| formula | symmetry | system | method | theoretical direct gap Eg,dir [eV] | measured |
|---|---|---|---|---|---|
| gallium selenide | - | 2D form, constrained to the GaTe lattice | DFT (PBEsol) | 0.620 | - |
| LiMgAs | Pnma | - | HSE06@PBE | 1.983 | - |
| SrPbTiSnO₆ | P4mm | - | DFT (PBE) | 2.668 | - |
| WCr₃O₁₂ | Pm | (001) in-plane biaxial strain of +3.6%, no out-of-plane cell relaxation | vdW-DF | 1.202 | - |
| magnesium metagermanate | I4/mcm | - | DFT (PBE) | 2.200 | MgGeO3 (Pbca): optical gap = 5.68 eV (polycrystal, 295 K, diffuse reflectance) |
| Au2BiSbS4 | Cc | - | r2SCAN+rVV10 | 1.756 | - |
| 1T-hafnium diselenide | P3̄m1 | -0.75% (0001) biaxial strain | GW (G0W0 from LDA) | 1.834 | unstrained HfSe2 (1T, P-3m1): smallest direct gap = 2.02 eV (reflectivity) |
| WO3 | P-421m | +2.4% biaxial strain in the (001) plane | HSE06@PBE | 3.327 | unstrained WO3 (P21/c): smallest direct gap = 3.5 eV (direct optical gap, photoelectrochemical) |
| ordered Na₀.₅Li₀.₅TaO₃ | R3 | -4.5% strain along [112̄0], no Poisson relaxation | DFT (PBE) | 3.425 | - |
| K₂BaSnO₄ | C2/m | - | HSE06@PBE | 3.388 | - |
| Mg2PCl | R3m | +1.2% biaxial strain in the (0001) plane | DFT (PBE) | 0.287 | - |
| CsSnClI₂ | Pmmm | - | DFT (PBE) | 1.811 | - |
| SrAl₂SnO₆ | I4̄2m | - | TASK | 1.980 | - |
| cubic perovskite yttrium orthoaluminate | - | - | HSE06@PBE | 5.383 | - |
| NaLaZr₂O₆ | P4/mmm | at 12 GPa | r2SCAN+SOC | 3.926 | - |
| AlBNP | P3m1 | at 5 GPa | HSE06@PBE | 2.236 | - |